r²SCAN+rVV10 run on MnRhTe (F-43m) finished: cell volume per atom = 19.0 Å³ per atom
r2SCAN run on Mn2K3P2F (Imm2, No. 44) finished: formation energy per atom = -1.22 eV atom⁻¹
r2SCAN run on InCuRb2Cl6 (Fm-3m, No. 225) finished: density = 3.62 g cm⁻³, energy above the lowest-energy combination of other phases = 21 meV per atom, atomization energy per atom = 3.17 eV atom⁻¹
r2SCAN run on TcSc2O5 (C2/m, No. 12) finished: magnetization M = 0.00 μB per atom
PBE run on β-sodium ferrite finished: maximum local magnetic moment = 3.23 μ_B, magnetization = 0.00 T, energy advantage of parallel spin alignment over the best alternative arrangement = -605 meV per magnetic atom [experimental value: ordered moment 4.2 μB (β, for Fe, 290 K); NaFeO2 (R-3m): saturation moment per atom 1.25 μB (in a saturating field, pulsed-field magnetization to 25 T)]
r2SCAN run on Pb3In3Sc2 (P-4m2, No. 115) finished: formation energy per atom = -0.24 eV atom⁻¹
r²SCAN+U run on FeVSiO5 (C2/c) finished: formation energy per atom = -2.48 eV atom⁻¹
r²SCAN+U run on FeCuLa2O6 (P2_1/c, No. 14) finished: density = 6.92 g cm⁻³, energy above the lowest-energy combination of other phases = -4 meV per atom
r²SCAN+rVV10 run on CrNaF3 perovskite (P-1, No. 2) finished: magnetization M = 0.00 μB per atom
r2SCAN run on EuH2B2O5 (Cm, No. 8) finished: formation energy per atom = -2.31 eV atom⁻¹
PBE run on NaOH (Pna21) finished: calculated smallest direct gap = 3.38 eV
r2SCAN run on Ag3Ba4Ge20 (Pm-3n, No. 223) finished: magnetization M = 0.00 μB per atom
PBE run on Cr3W3B2C (P-62m, No. 189) finished: magnetization M = 0.00 μB per atom
r2SCAN run on FeBa2SiO6 (P2_1, No. 4) finished: maximum local magnetic moment = 2.81 μ_B, magnetization = 0.00 T, energy advantage of parallel spin alignment over the best alternative arrangement = -1 meV per magnetic atom
r2SCAN run on Na2AgI4 (P1) finished: formation energy per atom = -0.92 eV atom⁻¹
r2SCAN run on PtMg4Gd (P-62m, No. 189) finished: density = 5.61 g cm⁻³, energy above the lowest-energy combination of other phases = 153 meV per atom, atomization energy per atom = 3.09 eV atom⁻¹, total density of states (TDOS) at E_F = 0.63 per eV per atom
r2SCAN run on V3Co2O10 (C2/m, No. 12) finished: maximum local magnetic moment = 0.36 μ_B, magnetization = 0.09 T, absolute value of the spin polarization at E_F = 100 %, energy advantage of parallel spin alignment over the best alternative arrangement = 17 meV per magnetic atom
r2SCAN run on Cu2PbO4 (I4_1/a, No. 88) finished: magnetization M = 0.00 μB per atom
r²SCANh run on NbHf2InO8 (P2, No. 3) finished: calculated bandgap energy = 4.77 eV
PBE run on AuRhMg4 (I4/mcm, No. 140) finished: calculated bandgap energy = 0.00 eV
r2SCAN run on CuCaSr (P2_1/m, No. 11) finished: cell volume per atom = 33.8 Å³ per atom
r²SCAN+rVV10 run on MoCdBr6 (P312, No. 149) finished: formation energy per atom = -0.78 eV atom⁻¹
r2SCAN run on Ni4YbB (P6/mmm, No. 191) finished: formation energy per atom = -0.39 eV atom⁻¹
r2SCAN run on FeNiSiO4 (Imma, No. 74) finished: cell volume per atom = 9.6 Å³ per atom
r²SCAN+D4 run on CN2S2Cl (P2_1/c, No. 14) finished: cell volume per atom = 18.4 Å³ per atom [experimental value: volume 18.68 Å³/atom (180 K, diffraction)]
r2SCAN run on In3Au2Sb (Pn-3m, No. 224) finished: formation energy per atom = -0.20 eV atom⁻¹
r2SCAN run on ZnCs3P2H (Cm, No. 8) finished: formation energy per atom = -0.44 eV atom⁻¹
HSE06 run on LiFeSe2 (Pna21) finished: calculated bandgap energy = 2.17 eV
r²SCAN+U run on MnCoF8 (C2/m, No. 12) finished: maximum local magnetic moment = 2.37 μ_B, magnetization = 0.40 T
HSE06 run on K7As3 (P63/mmc) finished: magnetization M = 0.00 μB per atom
r2SCAN run on MgCu2-type Fe2Zr finished: density = 7.53 g cm⁻³, energy above the lowest-energy combination of other phases = -86 meV per atom, atomization energy per atom = 5.21 eV atom⁻¹, total density of states (TDOS) at E_F = 0.60 per eV per atom [experimental value: density 7.69 g/cm³]
r2SCAN run on MnCoCuSe4 (Imma, No. 74) finished: magnetization M = 0.44 μB per atom